Simulation summary

formula	space group	system	experimental value	method	remark	ω_max(Γ) [cm^-1]
AgNO2	#44	+1.2% [100] uniaxial strain	-	r2SCAN+D3(BJ)	without LO-TO splitting	1321
cubic FeNaCs2F6	#225	-	-	MACE-MPA-0 (machine-learned potential)	without LO-TO splitting	432
In2AsP	P-4m2	+1.2% biaxial strain in the (001) plane	-	GGA-PBEsol	without LO-TO splitting	291
TiO2	#154	-	TiO2 (rutile, P42/mnm): highest zone-centre phonon 826 cm⁻¹ (Raman-active B2g mode)	Buckingham (force field)	without LO-TO splitting	922
hcp Pd	P63/mmc	-1% biaxial strain in the (10-10) plane	-	PET-OMAD-S (machine-learned potential)	without LO-TO splitting	237
MoLaCsO5	#129	-	-	GGA-PBEsol	without LO-TO splitting	869
SnCuPd2	#11	-	-	PET-MAD-S 1.6 (machine-learned potential)	without LO-TO splitting	207
t-Te	-	-2% biaxial strain parallel to (0001)	unstrained Te (P3221): highest zone-centre phonon 141 cm⁻¹ (Raman at room temperature)	PBEsol+D3(BJ)	without LO-TO splitting	127